First-principles data

According to HSE06@PBE, SnGeSeTe in R3m has a calculated E_g of 0.26 eV. At the DFT-HSE06 level, the (11-20) surface of MgHg2S2Se in P3m1 (6.3 Å film) shows a calculated E_g of 2.27 eV. At the DFT-PBE level, a (11-20) slab of InAlPSb in P3m1 (6.4 Å film) shows a calculated E_g of 0.33 eV. According to LAK, the (010) surface of Ag2PdO2 in Immm (11.4 Å film) has a calculated E_g of 0.00 eV. At the PBE0@PBE level, Ba2ZnAsBi in Ima2 shows a calculated E_g of 1.46 eV. According to mBJ, LaLu5Al2O12 in Cm has a calculated E_g of 5.35 eV. According to DFT-PBEsol, a (11-20) slab of CoAl3 in R-3m (5.6 Å film) has a calculated E_g of 0.00 eV. According to DFT-r2SCAN, a two-dimensional structure of bismuth oxybromide has a calculated E_g of 2.85 eV. At the DFT-PBEsol level, rock salt calcium selenide in Fm-3m shows a calculated E_g of 1.90 eV. As measured, it has a band gap of 3.85 eV (NaCl type, single crystal, 2 K, indirect, X conduction band to Gamma valence band). At the DFT-r2SCAN level, InGaAl2P4 in Cm shows a calculated E_g of 1.79 eV. According to DFT (LDA), a two-dimensional structure of BiSb3Se3Te3 in Cm (2 layers) (remark: doubtful: the gap is so narrow that the bands may be crossed or inverted) has a calculated E_g of 0.03 eV. At the DFT-PBEsol level, AuNiPdSn in P3m1 shows a calculated E_g of 0.00 eV. According to DFT-PBEsol, Li8Se3SO16 in P1 has a calculated E_g of 4.23 eV. According to DFT-HSE06, MnSTe in Pca21 has a calculated E_g of 0.00 eV. At the DFT-HSE06 level, NaLiH2 in P4/mmm shows a calculated E_g of 4.74 eV. According to PBE+D3, a (0001) slab of beta-germanium nitride in P6_3/m (4.7 Å film) has a calculated E_g of 0.35 eV. At the DFT-PBE level, a (100) slab of Al6P3As2Sb in C2 (6.0 Å film) (remark: doubtful: the gap is so narrow that the bands may be crossed or inverted) shows a calculated E_g of 0.08 eV. According to GW (G0W0@PBE), NaLi3F4 in Pm-3m has a calculated E_g of 11.91 eV. At the HSE06@PBE level, hexagonal GaTe in P63/mmc shows a calculated E_g of 0.59 eV. Measurements on GaTe (P63/mmc) find a smallest direct gap of 1.45 eV (film, optical transmission). According to HSE06@PBE, a (010) slab of Ga4PAs3 in Cm (4.0 Å film) has a calculated E_g of 2.26 eV. Experiment gives Ga4PAs3 (alloy, F-43m) a band gap of 1.72 eV (film, photoluminescence). At the HSE06@PBE level, the (010) surface of Ta2O5 in Cmmm (19.5 Å film) shows a calculated E_g of 2.83 eV. Measurements on bulk Ta2O5 (phase not stated) find a band gap of 3.9 eV. At the WC level, ZnCdS2 in P-4m2 shows a calculated E_g of 1.57 eV. At the vdW-DF2 level, a (100) slab of Co2ZrSi2 in I4/mmm (5.6 Å film) shows a calculated E_g of 0.00 eV. According to DFT-PBE, Sn3Ge3SeS2Te3 in Cm has a calculated E_g of 0.20 eV.